DFT results

At the GGA-PBE level, Pb$_{3}$IF$_{5}$ [P4/n] shows a magnetic moment per atom of 0.00 μB/atom.
According to r²SCAN, åkermanite-type Sr$_{2}$CoSi$_{2}$O$_{7}$ has a theoretical band-gap energy of 2.35 eV.
At the HSE level, Li2TeO4 [Imma] shows a theoretical band-gap energy of 3.67 eV.
According to HSE, aluminum(III) oxide [Pna2$_{1}$] has a theoretical lowest direct bandgap of 7.04 eV, a mass density of 3.78 g/cm3 and a decomposition energy (negative if stable) of 24 meV atom⁻¹. Measurements on Al2O3 (Pna21) find a density of 3.72 g/cm³ (κ). Measurements on Al2O3 (hR10, R-3c) find a band gap of 8.7 eV (ceramic, >99% purity).
According to HSE, Tl2Mn3Se4 [P42/mcm] has a HSE06 band gap of 2.44 eV.
At the HSE level, BaNi$_{4}$Se$_{6}$ [C2/m] shows a theoretical lowest direct bandgap of 0.67 eV.
According to r²SCAN, diboron trioxide [C2] has a theoretical lowest direct bandgap of 7.03 eV.
According to r²SCAN, greigite (triiron tetrasulfide) [Fd$\bar{3}$m] has a volume of 17.3 Å³/atom. Experiment gives Fe3S4 (Fd-3m) a volume of 17.20 Å³/atom (diffraction).
According to r²SCAN, tungsten hemicarbide [P$\bar{3}$1m] has a volume of 12.5 Å³/atom.
According to r2SCAN+U, brannerite-type magnesium metavanadate has a mass density of 3.66 g/cm3 and a decomposition energy (negative if stable) of 12 meV atom⁻¹.
At the GGA-PBE level, EuNi$_{2}$P$_{2}$ [I4/mmm] shows a shear modulus G of 74 GPa and a Young's modulus of 182 GPa.
At the GGA-PBEsol level, KNi$_{4}$As$_{3}$ [P4/mmm] shows a mass density of 6.08 g/cm3 and an electronic density of states at the Fermi level N(E$_{F}$) of 0.64 per eV per atom.
According to r²SCAN, Ba2ScPaO6 [P4/mmm] has a theoretical lowest direct bandgap of 3.41 eV.
At the r2SCAN+U level, LiSrLaFeO$_{6}$ [F$\bar{4}$3m] shows a site magnetic moment (max.) of 2.52 Bohr magnetons, a net magnetization of 0.42 T, an absolute spin polarisation at the Fermi level of 100 % and an energy of the lowest non-ferromagnetic order relative to the ferromagnetic state of 45 meV per magnetic atom.
At the r²SCAN level, NaBa$_{2}$IrO$_{6}$ [Fm$\bar{3}$m] shows a volume of 14.2 Å³/atom.
At the GGA-PBE level, cobaltous chromate [Cmcm] shows a site magnetic moment (max.) of 2.30 Bohr magnetons, a net magnetization of 0.00 T, an absolute spin polarisation at the Fermi level of 0.0 % and an energy of the lowest non-ferromagnetic order relative to the ferromagnetic state of -7 meV per magnetic atom.